Calculated properties

Q: What does MACE-MPA-0 (machine-learned potential) give for NaInO2 (R-3m) (+2% uniaxial strain along [11-20])?
A: The mean atomic volume is 13 Å³ per atom.

Q: What does PET-OMAD-S (machine-learned potential) give for In2Ga3AlAs6 (P1) (-2.4% biaxial strain in the (001) plane)?
A: The mean atomic volume is 24 Å³ per atom.

Task: estimate the MACE-MPA-0+D3(BJ) (machine-learned potential) result for tausonite (SrTiO3) (at 4 GPa).
Answer: mean atomic volume 12 Å³ per atom
Measurements on SrTiO3 (Pm-3m) at ambient pressure find a volume of 11.85 Å³/atom (diffraction).

Q: What does PBE give for Al4PAs3 (Pc)?
A: The mean atomic volume is 23 Å³ per atom.

Task: estimate the PET-MAD-S 1.6+D3(BJ) (machine-learned potential) result for GaAl5Sb6 (#6).
Answer: mean atomic volume 29 Å³ per atom

Task: estimate the SevenNet-l3i5 (machine-learned potential) result for KLuSn2O6 (#38).
Answer: mean atomic volume 14 Å³ per atom

Q: What does MACE-MPA-0 (machine-learned potential) give for body-centered cubic Nb (at 2 GPa)?
A: The mean atomic volume is 18 Å³ per atom.
When Nb (Im-3m) at ambient pressure is measured, the volume is 18.07 Å³/atom (diffraction).

Task: estimate the SevenNet-0 (machine-learned potential) result for ordered CdSe0.5Te0.5 (#160).
Answer: mean atomic volume 33 Å³ per atom

Task: estimate the r2SCAN result for Sr3Sn2Te7 (I4/mmm) (at 2 GPa).
Answer: mean atomic volume 35 Å³ per atom

Task: estimate the r2SCAN result for D023-ZrGa3.
Answer: mean atomic volume 17 Å³ per atom

Task: estimate the PET-OMAD-S (machine-learned potential) result for ordered Sn0.125Ge0.75Si0.125 (#8).
Answer: mean atomic volume 24 Å³ per atom

Task: estimate the r2SCAN result for Ruddlesden-Popper Sr2TiO4 (I4/mmm) (at 8 GPa).
Answer: mean atomic volume 13 Å³ per atom
Experimentally, Sr2TiO4 (I4/mmm) at ambient pressure has a volume of 13.58 Å³/atom (diffraction).